| crystal | space group | system | lab value | theory | theoretical band gap E_g [eV] |
|---|---|---|---|---|---|
| Ga3Al3N4P2 | P3m1, No. 156 | - | - | SCAN | 0.00 |
| AgCrF5 | Immm | spins ferromagnetic | - | LDA | 0.00 |
| PoSe3 | Im-3m, No. 229 | +2.25% biaxial strain in the (001) plane | - | HSE06 | 0.00 |
| CoPt3 | I4/mmm, No. 139 | - | - | HSE06 | 0.00 |
| Ti5Al2C3 MAX phase | - | +2% uniaxial strain along [11-20] | - | HSE06 | 0.00 |
| TaV2Ni6Mg3 | Cmmm, No. 65 | - | - | HISS+SOC | 0.00 |
| Hf6GeAs2 | P3 | - | - | SOGGA | 0.00 |
| Sc2VAsO8 | Amm2, No. 38 | on the lattice of Sc2NbVO8 | - | HSE06 | 4.78 |
| TaWS2Te2 | P3m1, No. 156 | -3.6% biaxial strain in the (0001) plane, other dimensions held | - | HSE06+D3(BJ) | 0.00 |
| MgZrZn | P4/nmm, No. 129 | +1.5% shear strain between [100] and [001] | - | HSE06 | 0.00 |
| Fe4Co3Mn | Pmmm, No. 47 | on the lattice of Fe4Pt3Mn | - | HISS | 0.00 |
| Ba2YNbO6 | Fm-3m | -0.5% uniaxial strain along [111] | unstrained Ba2YNbO6 (Fm-3m): band gap 3.8 eV (powder, diffuse reflectance) | PBEsol | 3.01 |
| Li2FeGeSe4 | Pmn21, No. 31 | - | - | HSE06 | 1.90 |
| KNbI5Cl | P1 | - | - | M05-2X | 3.73 |
| wolframite InNbO4 | - | +1% biaxial strain in the (001) plane | - | GLLB-SC | 5.73 |
| Fe6InGaB | P-6, No. 174 | spins ferromagnetic | - | LDA | 0.00 |
| BaC2 | C2/c, No. 15 | - | - | TASK | 3.12 |
| NaCdI3 | R-3, No. 148 | +1% biaxial strain in the (0001) plane | - | r2SCAN | 2.86 |
| HgTe | P63/mmc, No. 194 | at 4 GPa | HgTe (phase not stated) at ambient pressure: band gap 0.0 eV (zero-gap material) | HSE12 | 0.00 |
| K2ThF6 | P-62m | - | - | HSE06 | 9.05 |
| wurtzite-stannite Ag2HgSnSe4 | - | +1% uniaxial strain along [010] | - | r2SCAN | 0.00 |
| Mg2La2Sb2P | I4/mmm | - | - | r2SCAN+D3(BJ)-ATM | 0.00 |
| SbPTe3 | C2/m, No. 12 | on the lattice of SbAsTe3 | - | r2SCAN+D3(BJ) | 0.00 |
| Al7As4Sb3 | R3, No. 146 | +2.4% uniaxial strain along [0001], other dimensions held | Al7As4Sb3 (alloy, F-43m): band gap 1.64 eV (film, photocurrent spectrum) | mTASK | 2.40 |